At the GW (G0W0 from LDA) level, zinc-blende CdS [F-43m] shows a calculated lowest direct bandgap of 1.988 eV. Experimentally, it has a band gap of 2.41 eV (cubic).
According to WC, a free-standing 2D crystal of In2GaSe3 has a CBM effective mass of 0.17 m_e.
At the DFT-PBE level, RbLiF2 [C2/c, #15] (+2% uniaxial strain along [100], other dimensions held) (remark: doubtful) shows a hole conductivity effective mass (directional harmonic mean) of 6.143 m_e.
According to DFT-r2SCAN, Cd3ZnSeTe3 [R3m, #160] (at 1.5 GPa) has a volume per atom of 31.0 Å3/atom.
According to DFT-PBEsol, SrTiNi2Sb2 [R3m, #160] has a volume per atom of 20.7 Å3/atom.
At the DFT-HSE06 level, orthorhombic BaTiO3 shows a calculated lowest direct bandgap of 4.406 eV. In the lab, BaTiO3 (tetragonal, P4mm) shows a smallest direct gap of 3.13 eV (single crystal, 298 K, from k^2 extrapolation, optical absorption edge).
At the DFT-PBEsol level, Li2NbBiSe6 [R-3, #148] (at 1.5 GPa) shows a density of states N(E) averaged over approximately E_F ± 0.2 eV of 0.560 states/eV per atom.
At the rigid-ion Morse (force field) level, Sn3SiO8 [P2/m, #10] shows a volume per atom of 11.0 Å3/atom.
According to DFT-r2SCAN, orthorhombic BaF2 has a volume per atom of 17.9 Å3/atom. Experiment gives BaF2 (Fm-3m) a volume of 19.86 Å³/atom (diffraction).
According to DFT-r2SCAN, a sheet of BiI3 has a frequency of the lowest Γ-point optical mode (negative values denote imaginary frequencies) of 29.19 cm⁻¹.
At the GFN1-xTB (tight binding) level, Ga4PAs2Sb [R3m, #160] (+3% biaxial strain in the (0001) plane) shows a volume per atom of 25.9 Å3/atom.
According to LAK, HfTiSi2 [Pmmm, #47] (remark: doubtful: it includes the strain energy of another functional's geometry) has a formation energy per atom of -0.32 eV/atom.
According to DFT-PBEsol, Pt2GaSb [Pmn2_1, #31] (+2.4% biaxial strain in the (001) plane, other dimensions held) has a density of states N(E) averaged over approximately E_F ± 0.2 eV of 0.279 states/eV per atom, an elastic strain energy of 19.90 meV per atom and an average of the two in-plane principal stresses (tension taken as positive) of 7.143 GPa.
According to DFT-PBEsol, rock-salt SnS [Fm-3m] has a polycrystalline shear modulus in the Voigt-Reuss-Hill approximation of 33.34 GPa, an isotropic Young's modulus in the Voigt–Reuss–Hill (VRH) scheme of 84.51 GPa, an E − E(Pnma) of 37.98 meV per atom, a Poisson's ratio (Hill) of 0.267, a polycrystalline longitudinal elastic wave velocity v_l of 4.458 km s⁻¹ and a speed of sound (shear waves, polycrystal) of 2.513 km s⁻¹. As measured, SnS (Pnma) has a shear modulus of 23.1 GPa (at room temperature, from the speeds of sound, on a sintered polycrystal), a Young's modulus of 39.6 GPa (ultrasonic pulse echo), a Poisson's ratio of 0.251 (polycrystal, 97% dense, ultrasonic longitudinal and transverse speeds), a longitudinal speed of sound of 3715 m/s, or 3.715 km/s (ultrasonic pulse echo) and a transverse speed of sound of 1701 m/s (ultrasonic pulse echo).
At the DFT-PBE level, MgZnSe2 [R-3m] shows a theoretical density of 5.100 g/cm³, an average distance from each atom to its closest neighbor of 2.707 Å, an a of 3.850 Å, a unit-cell edge length c of 18.84 Å and an average of the 6 shortest interatomic distances from the Mg site of 2.751 Å.
According to AM05, CuZn7O8 [Amm2] (remark: doubtful: the run may have ended in a false, metastable or unconverged electronic or spin state) has a magnetic moment per atom of 0.00 Bohr magnetons per atom.
According to EAM (force field), Zr3Co8Al [R3m, #160] has a volume per atom of 13.7 Å3/atom.
According to PBE+D3(BJ), Nb2O5 [P2_1/m, #11] (+1.2% uniaxial strain along [100]) (remark: doubtful) has a hole conductivity effective mass (directional harmonic mean) of 2.811 m_e.
At the DFT-PBEsol level, InGaPSb [P3m1, #156] shows a density of states N(E) averaged over approximately E_F ± 0.2 eV of 0.184 states/eV per atom and a mean Fermi velocity ⟨v_F⟩ of 3.535 10⁵ m/s.
At the DFT-PBEsol level, PtCoSi2 [P4/mmm, #123] shows an in-plane ρλ product of 6.808 10⁻¹⁶ Ω m² and a (ρλ)_c of 7.392 10⁻¹⁶ Ω m².
According to SevenNet-l3i5+D3(BJ) (machine-learned potential), GeSSe [P3m1, #156] (-0.8% biaxial strain in the (0001) plane) (remark: without LO-TO splitting) has a top zone-centre optical mode of 327 cm⁻¹.
At the GFN1-xTB (tight binding) level, white tin (Sn) shows a volume per atom of 22.2 Å3/atom. As measured, it has a volume of 27.05 Å³/atom (diffraction).
According to DFT-PBEsol, B3AlN2P2 [P3m1] has a volume per atom of 9.9 Å3/atom.
According to DFT-r2SCAN, a free-standing 2D crystal of Ga4SeS3 (-0.8% uniaxial strain in its plane, at right angles to a shortest lattice vector) has an elastic strain energy of 0.592 meV per atom and a uniaxial stress as force per unit width (positive for tension) of -0.694 N/m.